Crystal, Symmetry, System, Method, Remark, Result, lab value
orthorhombic silicon(IV) selenide, "Ibam, #72", (100) in-plane biaxial strain of +1%, rev-vdW-DF2, -, conduction-band effective mass 0.60 m_0, -
ordered Hf₀.₅Zr₀.₅AsP, "Pm, #6", "uniaxial [100] strain of +2.4%, laterally clamped", SCAN, -, "near-Fermi-level density of states (DOS, window half-width ≈ 0.4 eV) 0.143 states/eV per atom", -
Mo₂Nb, "Fmmm, #69", -, PBE, -, atomic volume 16.5 Å3/atom, -
ordered Hf₀.₂₅Zr₀.₇₅N, "Pm3̄m, #221", -, HSEsol, -, calculated band-gap energy 0.00 eV, -
SnGe2Si3N8, C2, -, r2SCAN, -, atomic volume 11.0 Å3/atom, -
ordered Mg₀.₅Cd₀.₅Te, "P4/mmm, #123", -1.5% [001] uniaxial strain, LDA, -, frequency of the lowest Γ-point optical mode (negative values denote imaginary frequencies) 23.44 1/cm, -
tetragonal silver monoxide, -, (100) in-plane biaxial strain of +3%, PBEsol, -, atomic volume 13.4 Å3/atom, unstrained AgO (I41/a): volume 13.31 Å³/atom (diffraction)
Co₃Ru, "P6̄m2, #187", -, SevenNet-0 (machine-learned potential), -, atomic volume 11.9 Å3/atom, -
HfNb5C3N3, Cm, -, PET-OMAD-S (machine-learned potential), without LO-TO splitting, highest-frequency Γ mode without LO–TO splitting 679 1/cm, -
molybdenum(IV) telluride (MoTe₂), -, "sheet, biaxial in-plane strain ε = +0.5%", CHGNet 0.3.0 (machine-learned potential), -, frequency of the lowest Γ-point optical mode (negative values denote imaginary frequencies) 89.60 1/cm, -
CrN₂Ta, "P4/mmm, #123", -, PBEsol, -, "near-Fermi-level density of states (DOS, window half-width ≈ 0.2 eV) 0.425 states/eV per atom; Fermi velocity averaged over the Fermi surface 6.459 10⁵ m/s; spin polarization P close to the Fermi level 3.66 %; highest spin magnetic moment among all atomic sites 2.263 Bohr magnetons", -
orthorhombic barium titanium oxide, -, (001) in-plane biaxial strain of -2.4%, PBEsol, -, frequency of the lowest Γ-point optical mode (negative values denote imaginary frequencies) 170.1 1/cm; average high-frequency dielectric constant 6.061; orientationally averaged refractive index in the long-wavelength limit 2.462, "unstrained BaTiO3 (P4mm): electronic permittivity 5.8 (square of refractive index); unstrained BaTiO3 (orthorhombic, Amm2): refractive index 2.395 (at 589 nm, least principal value)"